AuI (Cmcm) by GAM -> calculated largest spacing between adjacent energy levels near the Fermi level 1.831 eV, calculated energy of the lowest unoccupied state relative to the highest occupied state 1.831 eV
ordered Ga<sub>0.6</sub>Al<sub>0.4</sub>As (Cm), phosphorus incorporated on the arsenic sublattice (site 1 of 5), substitution level 1/15 by DFT (LDA) -> calculated largest spacing between adjacent energy levels near the Fermi level 0.832 eV, calculated energy of the lowest unoccupied state relative to the highest occupied state 0.832 eV [experimental value: Ga0.6Al0.4As (alloy, F-43m): band gap = 1.92 eV (film, 296 K, band-edge photoluminescence peak energy, composition by AES)]
Hf9SeS17 (R3m) by DD-r2SCANH -> calculated largest spacing between adjacent energy levels near the Fermi level 2.198 eV, calculated energy of the lowest unoccupied state relative to the highest occupied state 2.198 eV
KHgC2N2I (Cmcm), neutral I vacancy, 28-atom cell by DFT-HSE06 -> calculated largest spacing between adjacent energy levels near the Fermi level 3.265 eV, calculated energy of the lowest unoccupied state relative to the highest occupied state 0.000 eV
ordered CuAlS<sub>1.5</sub>Se<sub>0.5</sub> (C2), zinc incorporated on the aluminum sublattice, substitution level 1/8 by DFT-HSE06 -> calculated largest spacing between adjacent energy levels near the Fermi level 2.759 eV, calculated energy of the lowest unoccupied state relative to the highest occupied state 0.000 eV
PdNa<sub>2</sub>O<sub>3</sub> (C2/m) by DFT-r2SCAN -> calculated largest spacing between adjacent energy levels near the Fermi level 1.425 eV, calculated energy of the lowest unoccupied state relative to the highest occupied state 1.425 eV
ordered AlP<sub>0.8</sub>Sb<sub>0.2</sub> (I-4) by DD-RSH-CAM -> calculated largest spacing between adjacent energy levels near the Fermi level 2.200 eV, calculated energy of the lowest unoccupied state relative to the highest occupied state 2.200 eV
orthorhombic MgSiN<sub>2</sub> (Pna2<sub>1</sub>), fluorine incorporated on the nitrogen sublattice (site 2 of 2), substitution level 1/16 by GW (G0W0 from r2SCAN) -> calculated largest spacing between adjacent energy levels near the Fermi level 4.361 eV, calculated energy of the lowest unoccupied state relative to the highest occupied state 4.361 eV [experimental value: undoped MgSiN2 (wurtzite-type superstructure, orthorhombic, Pna21): band gap = 5.6 eV (powder, X-ray absorption and emission spectroscopy)]
NbSeO<sub>5</sub> (P1), neutral argon interstitial, 28 atoms per supercell by DD-RSH-CAM -> calculated largest spacing between adjacent energy levels near the Fermi level 5.206 eV, calculated energy of the lowest unoccupied state relative to the highest occupied state 5.206 eV
double perovskite PtCoLa<sub>2</sub>O<sub>6</sub> by r2SCANh -> calculated largest spacing between adjacent energy levels near the Fermi level 2.606 eV, calculated energy of the lowest unoccupied state relative to the highest occupied state 2.606 eV, maximum spin magnetic moment on a single atom 2.620 Bohr magnetons [experimental value: ordered moment = 2.8 μB (monoclinic double perovskite, for Co, 12 K, neutron powder diffraction)]
Al<sub>5</sub>GaAs<sub>4</sub>Sb<sub>2</sub> (P2), tin incorporated on the aluminum sublattice (site 1 of 3), substitution level 1/10 by DFT-PBEsol -> calculated largest spacing between adjacent energy levels near the Fermi level 0.348 eV, calculated energy of the lowest unoccupied state relative to the highest occupied state 0.000 eV
K<sub>2</sub>H<sub>2</sub>MnOF<sub>5</sub> (P2<sub>1</sub>/m), sulfur incorporated on the oxygen sublattice, substitution level 1/4 by DFT-HSE06 (remark: not the ground state) -> calculated largest spacing between adjacent energy levels near the Fermi level 3.252 eV, calculated energy of the lowest unoccupied state relative to the highest occupied state 3.252 eV, total magnetic moment per cell 16 Bohr magnetons, maximum spin magnetic moment on a single atom 3.474 Bohr magnetons
cotunnite (PbCl<sub>2</sub>), thallium incorporated on the lead sublattice, substitution level 1/8 by DFT-HSE06 -> calculated largest spacing between adjacent energy levels near the Fermi level 3.108 eV, calculated energy of the lowest unoccupied state relative to the highest occupied state 0.824 eV, total magnetic moment per cell 1 Bohr magnetons, maximum spin magnetic moment on a single atom 0.366 Bohr magnetons [experimental value: PbCl2 (Pnma): band gap = 4.86 eV (probably a direct gap, at an unstated temperature, from optical spectra, on microcrystals embedded in NaCl)]
SnS<sub>2</sub> (I4<sub>1</sub>/amd) by DFT-HSE06 -> calculated largest spacing between adjacent energy levels near the Fermi level 2.075 eV, calculated energy of the lowest unoccupied state relative to the highest occupied state 2.075 eV [experimental value: SnS2 (P-3m1): band gap = 2.28 eV (single crystal, p-type, halogen-free vapor transport, 5% excess sulfur)]
ordered PbS<sub>0.25</sub>Se<sub>0.75</sub> (Imm2) by LC-ωPBE -> calculated largest spacing between adjacent energy levels near the Fermi level 4.403 eV, calculated energy of the lowest unoccupied state relative to the highest occupied state 4.403 eV
In<sub>2</sub>Sc<sub>3</sub>YN<sub>6</sub> (P-3m1), neutral vacant nitrogen site (next to 3 In and 3 Y), 36 atoms per supercell by DFT-HSE06 -> calculated largest spacing between adjacent energy levels near the Fermi level 1.277 eV, calculated energy of the lowest unoccupied state relative to the highest occupied state 0.000 eV
1T-TiS2 (P-3m1), Ni substituting for Ti, 1 in 9 by TASK -> calculated largest spacing between adjacent energy levels near the Fermi level 0.245 eV, calculated energy of the lowest unoccupied state relative to the highest occupied state 0.245 eV [experimental value: undoped TiS2 (1T, P-3m1): band gap = 0.17 eV]
AlGa<sub>5</sub>P<sub>3</sub>As<sub>3</sub> (P3m1), tin incorporated on the gallium sublattice (site 1 of 5), substitution level 1/15 by DFT-HSE06 -> calculated largest spacing between adjacent energy levels near the Fermi level 1.620 eV, calculated energy of the lowest unoccupied state relative to the highest occupied state 0.000 eV
Y<sub>2</sub>SSe<sub>2</sub> (Cmcm) by EV93 -> calculated largest spacing between adjacent energy levels near the Fermi level 0.862 eV, calculated energy of the lowest unoccupied state relative to the highest occupied state 0.862 eV
Al<sub>2</sub>MgO<sub>4</sub> (Cmcm), sodium incorporated on the aluminum sublattice, x_Na = 25% by DFT-HSE06 -> calculated largest spacing between adjacent energy levels near the Fermi level 4.422 eV, calculated energy of the lowest unoccupied state relative to the highest occupied state 0.000 eV, total magnetic moment per cell 2 Bohr magnetons, maximum spin magnetic moment on a single atom 0.663 Bohr magnetons
Al<sub>3</sub>Ga<sub>2</sub>BAs<sub>6</sub> (Cm), zinc incorporated on the aluminum sublattice (site 3 of 3), substitution level 1/18 by DFT-r2SCAN -> calculated largest spacing between adjacent energy levels near the Fermi level 0.778 eV, calculated energy of the lowest unoccupied state relative to the highest occupied state 0.000 eV
monoclinic NbAlO<sub>4</sub> (C2/m), tantalum incorporated on the aluminum sublattice, substitution level 1/6 by DFT-HSE06 (remark: doubtful: a hybrid seldom loses a moment, so this one has probably kept a false state from its start) -> calculated largest spacing between adjacent energy levels near the Fermi level 3.788 eV, calculated energy of the lowest unoccupied state relative to the highest occupied state 1.685 eV, total magnetic moment per cell 0.000 Bohr magnetons, maximum spin magnetic moment on a single atom 0.447 Bohr magnetons
chalcopyrite AlCuS<sub>2</sub>, mercury incorporated on the copper sublattice, x_Hg = 25% by DFT-r2SCAN -> calculated largest spacing between adjacent energy levels near the Fermi level 1.110 eV, calculated energy of the lowest unoccupied state relative to the highest occupied state 0.000 eV [experimental value: undoped AlCuS2 (chalcopyrite, I-42d): band gap = 3.49 eV]
TiWO<sub>4</sub> (P2<sub>1</sub>) by TASK -> calculated largest spacing between adjacent energy levels near the Fermi level 2.474 eV, calculated energy of the lowest unoccupied state relative to the highest occupied state 0.200 eV
BiInTl<sub>2</sub>Br<sub>6</sub> (R3), tellurium incorporated on the bromine sublattice (site 2 of 2), substitution level 1/18 by MS0 -> calculated largest spacing between adjacent energy levels near the Fermi level 0.810 eV, calculated energy of the lowest unoccupied state relative to the highest occupied state 0.000 eV
Ta<sub>2</sub>ThO<sub>7</sub> (P-1), neutral vacant thorium site, 40 atoms per supercell by DFT-HSE06 -> calculated largest spacing between adjacent energy levels near the Fermi level 2.110 eV, calculated energy of the lowest unoccupied state relative to the highest occupied state 1.572 eV, total magnetic moment per cell 2 Bohr magnetons, maximum spin magnetic moment on a single atom 0.697 Bohr magnetons
TiAg<sub>2</sub>Cs<sub>2</sub>S<sub>4</sub> (P4<sub>2</sub>/mcm), niobium incorporated on the titanium sublattice, substitution level 1/4 by DD-PBE0 -> calculated largest spacing between adjacent energy levels near the Fermi level 1.540 eV, calculated energy of the lowest unoccupied state relative to the highest occupied state 1.277 eV, total magnetic moment per cell 1 Bohr magnetons, maximum spin magnetic moment on a single atom 0.618 Bohr magnetons [experimental value: undoped TiAg2Cs2S4 (P42/mcm): band gap = 2.44 eV (optical absorption)]
Pb3CdTe4 (Cmmm), Tl substituting for Pb (site 2 of 2), 1 in 12 by DFT-HSE06 -> calculated largest spacing between adjacent energy levels near the Fermi level 0.217 eV, calculated energy of the lowest unoccupied state relative to the highest occupied state 0.000 eV
KRhSe2 (R3m) by DD-r2SCANH -> calculated largest spacing between adjacent energy levels near the Fermi level 1.661 eV, calculated energy of the lowest unoccupied state relative to the highest occupied state 1.661 eV
ordered Mg<sub>0.2</sub>Cd<sub>0.8</sub>S<sub>0.4</sub>Se<sub>0.6</sub> (Cm) by DFT (LDA) -> calculated largest spacing between adjacent energy levels near the Fermi level 0.627 eV, calculated energy of the lowest unoccupied state relative to the highest occupied state 0.627 eV
chalcostibite CuSbS<sub>2</sub> (Pnma) by DFT-HSE06 -> calculated largest spacing between adjacent energy levels near the Fermi level 1.572 eV, calculated energy of the lowest unoccupied state relative to the highest occupied state 1.572 eV [experimental value: band gap = 1.5 eV]
Al<sub>3</sub>GaIn<sub>2</sub>P<sub>6</sub> (P3m1), lead incorporated on the indium sublattice (site 1 of 2), substitution level 1/6 by B3PW91 (remark: doubtful) -> calculated largest spacing between adjacent energy levels near the Fermi level 0.844 eV, total magnetic moment per cell 0.500 Bohr magnetons, maximum spin magnetic moment on a single atom 0.063 Bohr magnetons